Simulation summary

Formula  Space group  Case  measured  Functional  Remark  top zone-centre optical mode [1/cm]
zinc-blende GaN  -  +1.5% [111] uniaxial strain, lateral dimensions fixed  unstrained GaN (F-43m): highest zone-centre phonon 552 cm⁻¹  DFT-PBEsol  without LO-TO splitting  526
B2 RuAl  Pm-3m  -  -  DFT-PBE  without LO-TO splitting  311
Ti2BiAlO6  P4/mmm, no. 123  -  -  MACE-MPA-0 (machine-learned potential)  without LO-TO splitting  675
HfVN2  P-6m2, no. 187  -  -  DFT-PBEsol  without LO-TO splitting  673
1T-HfSe2  -  (0001) plane strained biaxially by -3%  -  PET-MAD-S 1.6+D3(BJ) (machine-learned potential)  without LO-TO splitting  237
BaCaTi2O6  I-42m, no. 121  at the lattice parameters of SrCaTi2O6  -  DFT-PBEsol  without LO-TO splitting  825
BaSrW2O6  P4/mmm, no. 123  -  -  PET-OMat-S (machine-learned potential)  without LO-TO splitting  582
RuIrCuPt  P4mm, no. 99  -  -  DFT-PBEsol  without LO-TO splitting  256
In2MnFeO6  P-6m2, no. 187  -  -  CHGNet 0.3.0 (machine-learned potential)  without LO-TO splitting  521
GaBNP  P-6m2, no. 187  (0001) plane strained biaxially by +0.5%  -  PBE+D3(BJ)  without LO-TO splitting  947
K2BrI  P4/mmm  -  -  PET-MAD-S 1.6+D3(BJ) (machine-learned potential)  without LO-TO splitting  146
ordered MgS0.5Se0.5  P4/mmm, no. 123  +1.5% [110] uniaxial strain, lateral dimensions fixed  -  DFT-r2SCAN  without LO-TO splitting  260
ordered In0.5Ga0.5P  P-4m2, no. 115  at the lattice parameters of InGaAs2  unstrained In0.5Ga0.5P (alloy, F-43m): highest zone-centre phonon 372 cm⁻¹ (infrared transmission)  PW91  without LO-TO splitting  282
rock-salt TaC  -  (001) plane strained biaxially by -1%  -  PET-OMat-S (machine-learned potential)  without LO-TO splitting  552
TiSn3S4Se4  C2/m, no. 12  -  -  SevenNet-l3i5 (machine-learned potential)  without LO-TO splitting  287
fluorite-type AuIn2  -  -  -  DFT-r2SCAN  without LO-TO splitting  120
AlB3N3P  Imm2  -  -  rev-vdW-DF2  without LO-TO splitting  1240
beta-Mg3As2  P-3m1, no. 164  -  -  DFT-r2SCAN  without LO-TO splitting  293
Ag2ClI  R-3m  -  -  GFN1-xTB (tight binding)  without LO-TO splitting  163
ordered Hg0.5Zn0.5Te  P63mc, no. 186  -  -  DFT-PBE  without LO-TO splitting  177
In2S3  Cc, no. 9  -  In2S3 (tetragonal defect spinel, I41/amd): highest zone-centre phonon 367 cm⁻¹ (Raman scattering)  PET-OMat-S (machine-learned potential)  without LO-TO splitting  339
HfW2TiO8  Pmmm  -  -  PET-OMat-S (machine-learned potential)  doubtful: it relaxed to a cell whose proportions differ from the given one's by over 8%; without LO-TO splitting  799
KAgTe  P4/nmm, no. 129  -  -  DFT-PBEsol  without LO-TO splitting  134
LiBiTe2  R-3m, no. 166  -  -  DFT-r2SCAN  without LO-TO splitting  187
ReSSe  P63mc, no. 186  -  -  PBE+D3(BJ)  without LO-TO splitting  359
cubic ZrO2  -  under an applied pressure of 6 GPa  ZrO2 (monoclinic, P21/c) at ambient pressure: highest zone-centre phonon 757 cm⁻¹ (highest Raman-active mode, Raman spectroscopy)  DFT-PBE  without LO-TO splitting  569
YLuCl6  C2, no. 5  -  -  rev-vdW-DF2  doubtful: the cell may not be fully relaxed; without LO-TO splitting  266
CdHgTe2  P-4m2  -  -  PW91  without LO-TO splitting  136
SbInS2Te  Imm2, no. 44  -  -  PET-OMAD-S (machine-learned potential)  without LO-TO splitting  313
AlBNSb  R3m, no. 160  -  -  DFT-r2SCAN  without LO-TO splitting  791
PbZrO3  Pm-3m  at 5 GPa  -  DFT-r2SCAN  without LO-TO splitting  586
GdPtBi  F-43m, no. 216  -  highest zone-centre phonon 140 cm⁻¹ (single crystal, infrared reflectivity)  CHGNet 0.3.0 (machine-learned potential)  without LO-TO splitting  87